First-principles data

According to PBEsol, NiCuP2 in P-3m1 has a volume per atom of 13.0 Å³ per atom.

At the MACE-MPA-0 (machine-learned potential) level, ZnGa2SiAsP3 in Cm shows a volume per atom of 20.8 Å³ per atom.

According to PET-OMat-S (machine-learned potential), Zr2CSi in Pmn21 (remark: doubtful: it relaxed to a cell whose proportions differ from the given one's by over 8%) has a volume per atom of 16.7 Å³ per atom.

At the PBEsol level, wulfenite (PbMoO4) in I41/a (at 9 GPa) shows a volume per atom of 13.3 Å³ per atom. In the lab, PbMoO4 (I41/a) at ambient pressure shows a volume of 14.90 Å³/atom (diffraction).